First-principles data

compound, symmetry, case, functional, remark, result, observed
monoclinic InAlGaAs3, Cm, -, DFT (PBE), -, formation energy -0.33 eV/atom, -
trigonal CsVMo2O8, P-3m1, at 2 GPa, PW91, -, largest spin moment on one atom 1.554 μB, -
monoclinic CdZnSSe, Cm, -1.5% biaxial strain in the (010) plane, DFT (PBE), -, "hole mass (harmonic mean over directions) 0.296 m_e; energy relative to the unstrained cell 3.450 meV/atom; mean in-plane stress, positive in tension -1.362 GPa", -
rhombohedral Cs2FBr, R-3m, on the lattice of Cs2FCl, vdW-DF-cx, -, lowest optical phonon at the zone centre (negative if imaginary) 60.99 cm⁻¹, -
BiSb, Fm-3m, -, DFT (PBEsol), -, energy relative to the P21/m structure 13.26 meV/atom, -
monoclinic TiTa5Ru6, P2/m, -, DFT (PBE), -, formation energy -0.42 eV/atom, -
GaAlP2, P-4m2, -, DFT (PBE), -, density 3.157 g/cm³; mean distance to the nearest neighbour 2.382 Å; lattice constant a 3.896 Å; lattice constant c 5.499 Å; mean distance from the P site to its 4 nearest neighbours 2.384 Å, -
LiRuCd2, Fm-3m, -, DFT (PBEsol), doubtful, density of states within about 0.2 eV of the Fermi level 0.584 states/eV per atom, -
monoclinic RuNiSi2, P21, -3% uniaxial strain along [001], DFT (PBEsol), -, lattice constant a 4.599 Å; lattice constant b 4.655 Å; lattice constant c 4.423 Å; density 7.574 g/cm³; mean distance to the nearest neighbour 2.347 Å; shortest distance from Ru to its first shell of neighbours 2.376 Å, -
fcc Pd, -, -, GFN1-xTB (tight binding), -, shear modulus (Hill average) 8.46 GPa; Young's modulus (Hill average) 24.92 GPa; elastic constant C11 151.0 GPa; elastic constant C12 148.5 GPa; elastic constant C44 22.53 GPa; Poisson's ratio (Hill average) 0.472, "shear modulus = 43.6 GPa (fcc), Young's modulus = 117 GPa (cold worked), C11 = 227.1 GPa (cubic, single crystal), C12 = 176.1 GPa (0 K, low-temperature limit), C44 = 71.73 GPa (cubic, single crystal, 300 K), Poisson's ratio = 0.39 (polycrystal, 295 K)"
TiSe2, -, nanosheet, PET-MAD-S 1.6 (machine-learned potential), without LO-TO splitting, highest zone-center phonon 313 cm-1, -
orthorhombic TaNbAsP, Imm2, "-3.6% biaxial strain in the (010) plane, other dimensions held", optB86b-vdW, -, calculated band gap 0.00 eV, -
monoclinic Ni3Au3Sn2, Pm, +0.5% biaxial strain in the (001) plane, DFT (PBE), "doubtful: the average over energy may be far from the value at the Fermi level itself, and can even change the other way", density of states within about 0.2 eV of the Fermi level 0.583 states/eV per atom, -
trigonal Sn2GePb, P3m1, -, WC, -, density of states within about 0.2 eV of the Fermi level 0.249 states/eV per atom; mean Fermi velocity 4.102 10⁵ m/s, -
trigonal Cs3Sb2Br9, -, -1% uniaxial strain along [1-100], hybrid DFT (HSE06), -, calculated smallest direct gap 2.594 eV, unstrained Cs3Sb2Br9 (P-3m1): optical gap = 2.3 eV (powder)
orthorhombic FeCoSi4, Imma, -, DFT (PBE), -, bulk modulus 177 GPa, -